Calculated properties

Formula  Symmetry  Case  Functional  Remark  Volume [A^3/atom]  experiment
cubic TiSe$_2$ (titanium(IV) selenide)  Fd$\bar{3}$m  -  PBEsol  -  21.1  TiSe2 (P-3m1): volume = 21.60 Å³/atom (diffraction)
Ba2Cl5  Ibam  -  r2SCAN  -  28.3  -
TiNbC2  R3m  -  r2SCAN  -  10.9  -
trigonal Rb$_2$S$_4$ScY  P$\bar{3}$m1  -  r²SCAN+D3(BJ)  -  25.4  -
hexagonal AsC$_2$SbZr$_4$  P$\bar{6}$m2  -  HSE06  -  17.0  -
InZn2  R-3m  -  OFR2  -  19.9  -
tetragonal AgNiTi$_2$  P4/mmm  -  BEEF-vdW  -  15.5  -
orthorhombic AlAs$_2$B$_2$P  Imm2  +1.2% uniaxial strain along [010]  PET-OMat-S (machine-learned potential)  -  16.2  -
delafossite copper(I) gallium oxide  R$\bar{3}$m  -  PBEsol  -  10.9  volume = 11.32 Å³/atom (diffraction)
orthorhombic AgCo$_2$Zr$_2$  Immm  -0.75% biaxial strain in the (001) plane  EAM (force field)  doubtful: it relaxed to a cell whose proportions differ from the given one's by over 8%  16.7  -
rhombohedral BiCl$_6$InNa$_2$  R3  -  PBEsol  -  28.8  -
Zr2As  I4/mmm  at 8 GPa  r2SCAN  -  18.7  -
orthorhombic CdMg$_3$Se$_4$  Pmm2  -  AM05  -  27.4  -
rock-salt InAs  Fm-3m  -3% uniaxial strain along [110]  PBEsol  -  22.3  unstrained InAs (F-43m): volume = 27.79 Å³/atom (diffraction)
tetragonal AlAu$_3$  P4/mmm  -  optPBE-vdW  -  17.5  -
tetragonal Hf$_4$Sn$_2$TiZr  I4/mmm  -  r2SCAN  -  21.1  -
MgHgZn2Te4  R3m  -  PBEsol  -  30.9  -
t-lanthanum orthoniobate  -  -  PET-OMat-S (machine-learned potential)  -  14.5  LaNbO4 (C2/c): volume = 13.85 Å³/atom (diffraction)
CMo2  P-3m1  -  r2SCAN  -  12.5  -
monoclinic As$_2$Se$_3$ (diarsenic triselenide)  C2/m  -  r²SCAN+D3(BJ)  -  24.1  volume = 23.13 Å³/atom (diffraction)
Sc6Au4AlIn  I4/mmm  -  HSE06  -  20.1  -
rhombohedral Ga$_2$PSb  R3m  -  r2SCAN  -  24.4  -
rhombohedral CdMg$_3$S$_3$Te  R3m  -0.5% uniaxial strain along [11-20]  PBEsol  -  25.4  -
WHfNbO₆  P312, #149  -  LDA  -  11.2  -